Computed values

WC predicts that ordered Mg$_{0.75}$Zn$_{0.25}$Te [P-43m] ((111)-plane biaxial strain: +3%) has a calculated E$_{g}$^dir of 1.680 eV. QSGW gives wurtzite BP (uniaxially strained by -3.6% along [0001], zero transverse strain) a calculated E$_{g}$^dir of 3.758 eV. Measurements on BP (F-43m) find a smallest direct gap of 4.25 eV (film, photo- and electroreflectance). mBJ gives GaAl$_{2}$N$_{3}$ [P-3m1] a calculated E$_{g}$^dir of 5.339 eV. As measured, GaAl2N3 (alloy, P63mc) has a band gap of 4.87 eV (film, optical transmittance and reflectance). B1WC gives ordered In$_{0.5}$Ga$_{0.5}$N [P3m1] (under 3 GPa) a calculated E$_{g}$^dir of 1.537 eV. As measured, In0.5Ga0.5N (alloy, wurtzite, P63mc) has a band gap of 1.75 eV (film, 295 K, optical absorption).